DFT results

formula & symmetry & case & functional & theoretical direct gap E$_{g}$,dir [eV] & expt. \\
\hline
zinc-blende BeSe & F-43m, No. 216 & under an applied pressure of 5 GPa & DSH & 6.434 & BeSe (zincblende, F-43m) at ambient pressure: smallest direct gap 5.5 eV (direct gap at zone centre) \\
Cu$_{4}$SnSiS$_{6}$ & Cm, No. 8 & (001)-plane biaxial strain: -3.6% & evGW@r2SCAN & 1.195 & unstrained Cu2Sn0.5Si0.5S3 (alloy, Cc): band gap 1.4 eV \\